First-principles data

Calculations on a sheet of ZnIn2S4 with GGA-PBE (remark: doubtful) yield a work function Φ of 6.46 eV.
With GGA-PBE, we obtain for NaGdO<sub>2</sub> [I4<sub>1</sub>/amd] a magnetization M of 1.75 μ_B/atom.
Calculations on the (0001) face of ilmenite CdSnO<sub>3</sub> [R-3] (4.9 Å thick film) with DFT-LDA yield a nearest-neighbor distance averaged over all atoms of 2.062 angstrom, a slab thickness d between the centres of the outermost atoms of 3.114 angstrom and a shortest interatomic distance d<sub>min</sub> of 2.057 angstrom.
With GGA-PBEsol, we obtain for a substitutional ruthenium impurity at the titanium site in Hf<sub>3</sub>ZrTi<sub>2</sub>N<sub>6</sub> [P-1] (1 out of 4) a substitution energy of 4.84 eV.
With GGA-PBE, we obtain for the (010) surface of TiVO4 [Cmmm] (6.6 Å film) an ionisation energy of 5.24 eV.
Calculations on Al3Ga3P2As3Sb [Cm] with GFN1-xTB (tight binding) yield an isotropic aggregate V<sub>P</sub> of 4.941 km/s, a polycrystalline shear wave velocity of 2.619 km/s and a Debye temperature (elastic) of 306.2 K.
Calculations on NaBiZr<sub>2</sub>O<sub>6</sub> [C2/m] with revPBE yield an electron band mass of 1.62 m0.
Calculations on GaBAl<sub>2</sub>N<sub>2</sub>P<sub>2</sub> [Pm] with GGA-PBEsol yield a theoretical energy band gap of 0.77 eV.
Calculations on Al<sub>3</sub>Ga<sub>3</sub>As<sub>4</sub>Sb<sub>2</sub> [Cm] with GGA-PBE yield an electron band mass of 0.05 m0.
With GGA-PBEsol, we obtain for Sr<sub>5</sub>Si<sub>2</sub>Se [P4/mmm] a lattice parameter a of 4.626 angstrom and a cell parameter along the c axis of 12.17 angstrom.
Calculations on CoAgAl [P3m1] with r²SCAN yield a density of states within about 0.2 eV of the Fermi energy of 0.352 states/eV per atom, an avg. Fermi velocity v<sub>F</sub> of 5.652 10⁵ m/s, a spin polarization around the Fermi energy of 0.52 % and a maximum spin magnetic moment on a single atom of 1.598 Bohr magnetons.
Calculations on the (10-10) face of Mg<sub>5</sub>Au [R32] (9.3 Å thick film) with DFT-LDA yield a work function Φ of 3.11 eV.
Calculations on Pb substituting for Ga in GaAl3O6 [R3] (1 in 4) with GGA-PBE yield a lattice parameter a of 4.941 angstrom, a cell parameter along the c axis of 13.33 angstrom, a mean dopant–neighbour distance over the 6 closest atoms of 2.290 angstrom and a volume change per atom of 3.544 %.
Calculations on LiSbSe<sub>2</sub> [Cm] with DFT-LDA yield an enthalpy of formation of -0.64 eV atom⁻¹.
Calculations on a (11-20) film of GaAl2Sb3 (about 9 Å thick ({110} on the underlying cubic axes)) with HSE06@PBE yield a CBM depth below vacuum of 3.86 eV.
Calculations on the (100) surface of Ag2GeS3 [Cmc21] (17.5 Å film) with PBEsol+D3(BJ) yield a CBM depth below vacuum of 4.61 eV.
Calculations on a thin (111)-oriented layer of Mg<sub>2</sub>Si (thickness ≈ 15 Å, Pb substituted for the outermost Mg) with DFT-LDA yield a work function Φ of 3.44 eV.
With r²SCAN, we obtain for a 2D form of WMoO<sub>6</sub> [Amm2] (1L) (remark: doubtful) a CBM depth below vacuum of 8.66 eV.
With EAM (force field), we obtain for NiCuAl3 [P3m1] a bulk modulus B of 88 GPa.
Calculations on a neutral sulfur-on-rhenium antisite in TaReS<sub>2</sub>Te<sub>2</sub> [Imm2] (24-atom supercell, referenced to the pure elements) with r²SCAN yield a formation energy E<sub>f</sub> of 2.27 eV.
Calculations on the (100) surface of ScInN2 [C2/m] (20.4 Å film) with DFT-LDA yield an ionisation energy of 4.43 eV.
With PBE+D3, we obtain for the (11-20) face of InGaZnO<sub>4</sub> [R3m] (6.7 Å thick film) a theoretical energy band gap of 1.56 eV. In experiments on bulk InGaZnO4 (R-3m), the band gap is 3.5 eV (single crystal).
Calculations on YOH [P4/nmm] with PW91 yield a theoretical energy band gap of 2.08 eV. In the lab, YOH (fcc) shows an optical gap of 3.6 eV (film, direct allowed transitions, approximate value).
Calculations on GePtS<sub>2</sub>Se<sub>2</sub> [P2/m] with rVV10 yield an average layer-to-layer distance of 5.560 angstrom.
With MACE-MPA-0+D3(BJ) (machine-learned potential), we obtain for CdIn2SeS3 [P1] an average volume per atom of 26.3 Å³/atom.
With GGA-PBEsol, we obtain for GaAl<sub>2</sub>BSb<sub>4</sub> [P3m1] a density of states within about 0.4 eV of the Fermi energy of 0.079 states/eV per atom.
Calculations on the (010) surface of InSe [Pnnm] (5.5 Å film) with GGA-PBEsol yield a work function Φ of 4.60 eV. Measurements on InSe (R3m) find a work function of 4.5 eV ((001) face, XPS secondary-electron cutoff).
Calculations on the (11-20) face of SrCuSb [P6<sub>3</sub>/mmc] (4.5 Å thick film) with GGA-PBE yield an ionisation energy of 3.83 eV.
Calculations on the (0001) face of corundum-type Ti<sub>2</sub>O<sub>3</sub> [R-3c] (7.0 Å thick film) with MACE-MPA-0 (machine-learned potential) yield a surface energy of 1.18 J/m2.
Calculations on MgSiO3 [C2/m] with MACE-MPA-0 (machine-learned potential) yield an enthalpy of formation of -2.73 eV atom⁻¹. Measurements on MgSiO3 (enstatite, Pbca) find a formation enthalpy of -1545.6 kJ/mol (298 K, assessed for consistency with phase equilibria).
Calculations on 1T-PtSe2 [P-3m1] with DFT-LDA yield a density of states within about 0.2 eV of the Fermi energy of 0.260 states/eV per atom.
With revTPSS, we obtain for a neutral H interstitial in hcp Li [P63/mmc] (48-atom cell, from the pure elements) (remark: doubtful: it includes the strain energy of another functional's geometry) a formation energy E<sub>f</sub> of -0.67 eV.